| Compound | Space group | Case | Functional | Remark | Calculated band-gap energy [eV] | lab value |
|---|---|---|---|---|---|---|
| Y2HfAs3 | C2/m | - | r2SCAN meta-GGA | - | 0.00 | - |
| Al2Si2P3Br3 | P31m, no. 157 | - | sX-LDA | - | 2.58 | - |
| WTe2 | P-6m2, no. 187 | free-standing 2D crystal, 1 layer | r2SCAN+rVV10 | - | 1.18 | WTe2 (1T' monolayer, Pmn21): band gap 0.06 eV (monolayer, film, ARPES) |
| Ti2MoSeTe5 | Cm, no. 8 | - | HSE06 hybrid DFT | - | 0.00 | - |
| IrGaGe2 | Cmcm, no. 63 | (110) facet, 10.7 Å film | r2SCAN+SOC | - | 0.00 | - |
| Pd2Zn5 | - | (100) film, about 13 Å thick, with Hg for the outermost Zn | GGA-PBEsol | - | 0.00 | - |
| Sc4RhPt2Zn | R-3m, no. 166 | - | HSE12s | - | 0.00 | - |
| Ag2Cu3Al8 | Cmmm, no. 65 | - | r2SCAN+SOC | - | 0.00 | - |
| AuAsTe | P-1 | (100) surface, 11.8 Å film | rev-vdW-DF2 | - | 0.00 | - |
| InAl3As4 | P3m1, no. 156 | (11-20) facet, 10.2 Å film | HSE06 hybrid DFT | - | 2.03 | - |
| BaInTaO5 | - | film with its surfaces parallel to the (110) planes, about 11 Å thick (on the ordered crystal's own axes), with Ca for the outermost Ba | HISS | - | 5.02 | - |
| Zn2SnSe4 | P-42m, no. 111 | - | GGA-PBEsol | - | 0.34 | - |
| La3Co2Ge4 | C2/m | - | HISS | - | 0.00 | - |
| MgY2Te4 | C2/m, no. 12 | (010) facet, 10.6 Å film | DFT-LDA | - | 1.16 | - |
| Ba2Se3 | Cmc21, no. 36 | - | HSE06 hybrid DFT | - | 1.81 | - |
| ThOsSi3 | I4mm, no. 107 | - | GGA-PBEsol | - | 0.00 | - |
| Ba5Sr4Mg | P4/mmm, no. 123 | - | HISS | - | 0.00 | - |
| V5Co | Cmmm, no. 65 | (010) facet, 6.1 Å film | HISS | - | 0.00 | - |
| Y3RhPd2InSn2 | Amm2, no. 38 | (010) facet, 13.3 Å film | HSE06 hybrid DFT | - | 0.00 | - |
| ScMoO2 | R-3m, no. 166 | (11-20) facet, 10.6 Å film | r2SCAN meta-GGA | - | 0.00 | - |
| RbBa2TaO5 | Immm | - | HSE03 | - | 4.55 | - |
| La4AgZn2Al | C2/m, no. 12 | - | GGA-PBEsol | - | 0.00 | - |
| InCrO3 | R-3 | (0001) surface, 9.4 Å film | HISS | - | 4.11 | - |
| Nb5S4 | I4/m, no. 87 | (101) facet, 9.3 Å film | HSE06 hybrid DFT | - | 0.00 | - |
| Au2AgZn | P4/mmm, no. 123 | - | BEEF-vdW | - | 0.00 | - |
| YTi2Ir2 | I4/mmm, no. 139 | (100) facet, 8.4 Å film | GGA-PBEsol | - | 0.00 | - |
| RhPd3 | I4/mmm, no. 139 | (100) facet, 5.8 Å film | HSE06 hybrid DFT | - | 0.00 | - |
| MnCoPtGa | F-43m, no. 216 | (110) facet, 4.2 Å film | PBEsol+DMFT | - | 0.00 | - |
| ZrGa2Al3 | C2/c, no. 15 | (001) facet, 7.8 Å film | HSE12s | - | 0.00 | - |
| monoclinic Cu2SiS3 | - | - | r2SCAN meta-GGA | - | 1.65 | band gap 2.56 eV (powder) |
| AgAlSe2 | P3m1 | (11-20) surface, 3.7 Å film | HSEsol | doubtful: the cells may differ in a second way, such as a distortion that only some of them made, so their differences needn't come from the stated change | 3.38 | bulk AgAlSe2 (chalcopyrite, I-42d): band gap 2.55 eV |
| Ag2Zn8Ga | C2/m, no. 12 | - | HISS | - | 0.00 | - |